Task: estimate the r2SCAN result for TbCo2As2 [#139].
Answer: incompressibility 132 GPa

Q: What does r2SCAN give for La2LuGa4AlO12 [I41/acd]?
A: The incompressibility is 169 GPa.

Q: What does r2SCAN give for AgPaO3 [#62]?
A: The incompressibility is 110 GPa.

Q: What does r²SCAN+U give for Ca2AgCu6Pt7O24 [#2]?
A: The incompressibility is 206 GPa.

Q: What does r2SCAN give for Cu6Si [#63]?
A: The incompressibility is 165 GPa.

Q: What does r²SCAN+rVV10 give for Ga3Te2Se [#63]?
A: The incompressibility is 27 GPa.

Task: estimate the PBEsol result for rhombohedral GeSe [R3m].
Answer: incompressibility 49 GPa
Measurements on GeSe (Pnma) find a bulk modulus of 37.9 GPa.

Task: estimate the r²SCAN+rVV10 result for Al6HfTcSi16O42(O2)3 [#1].
Answer: incompressibility 61 GPa

Task: estimate the r2SCAN result for Ca3Sc4O9 [#12].
Answer: incompressibility 153 GPa

Task: estimate the r2SCAN result for CsPt3Ga4 [#123].
Answer: incompressibility 35 GPa

Task: estimate the r2SCAN result for TmAgSe2 [#19].
Answer: incompressibility 60 GPa

Q: What does r²SCAN+rVV10 give for PbCd2Zn4In8Se20 [#1]?
A: The incompressibility is 37 GPa.

Q: What does r²SCAN+U give for CsCu3Co4Mn2O12 [#12]?
A: The incompressibility is 91 GPa.

Q: What does r²SCAN+rVV10 give for Ba10Au3I17 [P21/m]?
A: The incompressibility is 24 GPa.

Task: estimate the r²SCAN+U+rVV10 result for Fe2O(NO3)4 [#15].
Answer: incompressibility 17 GPa

Q: What does r2SCAN give for Cr2MnC2 [#63]?
A: The incompressibility is 221 GPa.

Q: What does r2SCAN give for ScCo3B2 [P6/mmm] (no spin)?
A: The incompressibility is 239 GPa.

Q: What does r2SCAN give for RhAuPb2 [#164]?
A: The incompressibility is 85 GPa.

Task: estimate the r2SCAN result for ScFe3Si2 [#191].
Answer: incompressibility 151 GPa

Q: What does r2SCAN give for Hf7WC8 [Fm-3m]?
A: The incompressibility is 264 GPa.

Q: What does r²SCAN+D4 give for Bi2Po3 [#12]?
A: The incompressibility is 25 GPa.

Task: estimate the r2SCAN result for Ca5O4Te [P21/m].
Answer: incompressibility 63 GPa

Task: estimate the r2SCAN result for Zr2NbSi2 [#127].
Answer: incompressibility 159 GPa

Task: estimate the r2SCAN result for BaNi2AsP [#107].
Answer: incompressibility 76 GPa

Task: estimate the r2SCAN result for Ba2CaH6 [Fm-3m].
Answer: incompressibility 25 GPa

Task: estimate the r2SCAN result for In17PaMo2TcO36 [#1].
Answer: incompressibility 164 GPa

Q: What does r2SCAN give for K4CuCl5 [#12]?
A: The incompressibility is 14 GPa.

Task: estimate the r2SCAN result for TlGa3F12 [R-3m].
Answer: incompressibility 54 GPa

Task: estimate the r²SCAN+rVV10 result for SrSiN2 [#14].
Answer: incompressibility 114 GPa

Q: What does r²SCAN+rVV10 give for LiZnBe2AlS5 [Cmc21]?
A: The incompressibility is 70 GPa.

Q: What does r2SCAN give for BaAgO2 [#62]?
A: The incompressibility is 76 GPa.

Q: What does r²SCAN+rVV10 give for RbGe4Nb16Te16 [#12]?
A: The incompressibility is 29 GPa.